Calculated properties

r2SCAN+rVV10 predicts that Ca₃CrN₃ (Cmcm, #63) has a magnetic moment per atom of 0.14 μB/atom.

hybrid DFT (HSE06) predicts that NiPd₂Sb₆(101̄0) surface (P3̄1m, #162) (11.4 Å thick film) has a calculated band gap of 0.00 eV.

r2SCAN+rVV10 gives substitutional thallium on the indium site (TlIn) in HInO₂ (P2₁3, #198) (1 out of 8) a calculated widest band gap in the vicinity of the Fermi level of 1.962 eV and a calculated E_gap (HOMO-LUMO) of 1.962 eV. In the lab, HInO2 (Pmn21) shows an optical gap of 3.7 eV (at an unstated temperature, by diffuse reflectance, on a powder).

DFT (LDA) predicts that a sheet of chromium disulfide (R3m, #160) (4 layers thick) (remark: doubtful) has an ionisation energy of 5.73 eV.

HSE06+D3 predicts that a sheet of Se₄TeZr (P2/m, #10) (2 layers thick) has an ionisation energy of 5.92 eV.

PET-MAD-S 1.6 (machine-learned potential) gives Pd₄Sc₅Zn (P4/mmm, #123) a second-order elastic constant C44 of 41.82 GPa, a Poisson's ratio (Hill) of 0.321, a longitudinal sound speed in the polycrystalline material of 4.660 km s⁻¹, a transverse sound velocity vt of the polycrystalline aggregate of 2.395 km s⁻¹ and a θD from the mean sound velocity of 304.8 K.

DFT (r2SCAN) predicts that BiInMgSn(110) surface (P4mm, #99) (7.3 Å thick film) has a density of states within about 0.2 eV of the Fermi energy of 0.511 states/eV per atom.

DFT-PBEsol predicts that SSe₂Sr₃ (Immm, #71) has a transverse sound velocity vt of the polycrystalline aggregate of 2.661 km s⁻¹ and a θD from the mean sound velocity of 286.5 K.

DFT-PBEsol gives InNiSc₂ (P4/mmm, #123) a density of states within about 0.2 eV of the Fermi energy of 0.670 states/eV per atom and a Fermi velocity averaged over the Fermi surface of 4.026 10⁵ m/s.

hybrid DFT (HSE06) predicts that substitutional bismuth on the germanium site (BiGe) (next to 2 Ge and 2 Sn) in ordered Sn₀.₅Ge₀.₅ (Cm, #8) (1 out of 18) has a density of states within about 0.4 eV of the Fermi energy of 0.111 states/eV per atom.

hybrid DFT (HSE06) gives a neutral Sn interstitial in SrMgAlSn2 (I-4m2) (45-atom cell, from the pure elements) (remark: doubtful: it includes the strain energy of another functional's geometry) an E_form of 1.75 eV.

DFT (r2SCAN) gives Al₃AuRu₂(110) surface (P4/mmm, #123) (6.5 Å thick film) (remark: doubtful) a density of states within about 0.2 eV of the Fermi energy of 0.473 states/eV per atom.

hybrid DFT (HSE06) predicts that Co₂Ti₁₃ (P1̄, #2) has a density of states within about 0.4 eV of the Fermi energy of 0.745 states/eV per atom.

PBEsol+SOC predicts that CoGa₂Ru (Fm3̄m, #225) has a density of states within about 0.2 eV of the Fermi energy of 0.467 states/eV per atom.

DFT (LDA) gives Ir₃Mo (P6₃/mmc, #194) a density of states within about 0.4 eV of the Fermi energy of 0.638 states/eV per atom.

DFT (r2SCAN) gives a neutral titanium-site vacancy (VTi) in NSnTi₂ (P6₃/mmc, #194) (simulation box of 32 atoms) a density of states within about 0.4 eV of the Fermi energy of 0.606 states/eV per atom.